Computed values

Tl₄ZrS₄ (P1̄) by DFT (r2SCAN) => high-frequency relative permittivity 9.16
double perovskite Sr₂YNbO₆ by hybrid DFT (HSE06) => calculated minimum direct band gap 4.92 eV [experimental value: band gap = 3.9 eV (powder, diffuse reflectance)]
La₂Si₆O₁₅ (R3̄c) by DFT (r2SCAN) (remark: without LO-TO splitting) => highest optical phonon frequency at Γ 1220 cm^-1
Na₂LiGa₃Te₆ (Fdd2) by r2SCAN+rVV10 => mass density 4.43 g cm⁻³, formation energy with respect to competing phases 29 meV/atom, energy of cohesion 3.02 eV atom⁻¹